{"formula": "C40 TaSi2", "xc": "r²SCAN-L", "net magnetic moment μ [μ_B/atom]": 0.00}
{"formula": "orthorhombic Ag2CrO4", "lab value": "volume = 13.99 Å³/atom (diffraction)", "xc": "revPBE+D3", "remark": "D3 may have made this false", "average volume per atom [Å^3/atom]": 13.9}
{"formula": "B3 AlP", "lab value": "smallest direct gap = 3.6 eV (298 K, at zone centre)", "xc": "r2SCAN", "calculated direct band gap [eV]": 3.90}
{"formula": "monoclinic CoP2", "sg": "P21/c, #14", "xc": "rVV10", "average volume per atom [Å^3/atom]": 13.6}
{"formula": "zincblende BP", "sg": "F-43m, #216", "lab value": "volume = 11.77 Å³/atom (diffraction)", "xc": "HSE06", "average volume per atom [Å^3/atom]": 11.6}
{"formula": "cubic Sc2O3", "sg": "Ia-3", "lab value": "a = 9.81 Å (body-centred cubic)", "xc": "optB86b-vdW", "cell parameter a [Å]": 9.833}
{"formula": "CuCrO2", "sg": "R-3m", "lab value": "a = 2.983, c = 17.16 Å (mcconnellite, delafossite type)", "xc": "rev-vdW-DF2", "cell parameter a [Å]": 2.938, "cell length c [Å]": 17.343}
{"formula": "γ-Si3N4", "lab value": "band gap = 5.05 eV", "xc": "PBEsol", "calculated direct band gap [eV]": 3.30}
{"formula": "NaCrSi2O6 pyroxene", "lab value": "ordered moment = 2.3 μB (for Cr)", "xc": "rev-vdW-DF2", "spin moment at the Cr site [μB]": 2.35}
{"formula": "CeSi", "sg": "Pnma", "lab value": "volume = 24.42 Å³/atom (diffraction)", "xc": "SCAN", "average volume per atom [Å^3/atom]": 23.7}
{"formula": "filled skutterudite CeRu4P12", "xc": "HSE06", "average volume per atom [Å^3/atom]": 15.2}
{"formula": "Heusler Pd2TiSn", "lab value": "a = 6.335 Å (cubic MnCu2Al-type full Heusler, 300 K, powder XRD)", "xc": "AM05", "cell parameter a [Å]": 6.372}
{"formula": "NaBaP3O9", "sg": "P212121", "xc": "vdW-DF2", "enthalpy of formation [eV per atom]": -2.51}
{"formula": "Fe2MnSi", "sg": "Fm-3m", "lab value": "ordered moment = 2.3 μB (L2_1 full Heusler, for Mn, neutron diffraction)", "xc": "revPBE+D3", "spin moment at the Fe site [μB]": 0.56, "spin moment at the Mn site [μB]": 2.41}
{"formula": "spinel CdCr2S4", "lab value": "ordered moment = 3 μB (normal cubic spinel, single crystal, for Cr, 2 K, SQUID magnetometry)", "xc": "B3LYP", "spin moment at the Cr site [μB]": 2.88}
{"formula": "tetragonal Ba4Ga4SnSe12", "sg": "P-421c, #114", "lab value": "band gap = 2.16 eV (tetragonal)", "xc": "r²SCAN0", "calculated VBM–CBM gap [eV]": 3.46}
{"formula": "rock-salt SrTe", "sg": "Fm-3m", "xc": "PBE+D3", "elastic stiffness constant C33 [GPa]": 89.4, "elastic stiffness constant C44 [GPa]": 14.6, "elastic stiffness constant C66 [GPa]": 14.6}
{"formula": "NaCl-type CeS", "lab value": "formation enthalpy = -456.47 kJ/mol (298 K)", "xc": "PET-OMATPES (a learned potential that was trained on r²SCAN), at its own relaxed structure and not DFT's", "enthalpy of formation [eV per atom]": -2.33}
{"formula": "AgNbO3", "sg": "Pbcm", "lab value": "a = 5.547, b = 5.604, c = 15.642 Å (polycrystal, 295 K, on the paper's own axes)", "xc": "PBE0", "cell parameter a [Å]": 5.582, "lattice parameter b [Å]": 5.650, "cell length c [Å]": 15.543}
{"formula": "β-K2CrO4", "xc": "HSEsol", "remark": "the highest polar mode's", "transverse optical phonon frequency at the Γ point [cm⁻¹]": 1013}
{"formula": "rocksalt CaS", "lab value": "highest zone-centre phonon = 232 cm⁻¹ (infrared spectroscopy)", "xc": "SCAN", "remark": "without LO-TO splitting", "highest Γ-point phonon frequency [cm⁻¹]": 230}
{"formula": "orthorhombic FeSi2", "sg": "Cmce, #64", "lab value": "Debye temperature = 640 K (β)", "xc": "vdW-DF3-opt2", "speed of sound for longitudinal waves [km s⁻¹]": 8.43, "vT [km s⁻¹]": 5.08, "Debye temperature θD [K]": 723}
{"formula": "Cs2AgInCl6 double perovskite", "sg": "Fm-3m", "xc": "vdW-DF-cx", "enthalpy of formation [eV per atom]": -1.56}
{"formula": "chalcopyrite CuAlSe2", "xc": "r²SCAN+rVV10", "enthalpy of formation [eV per atom]": -0.74}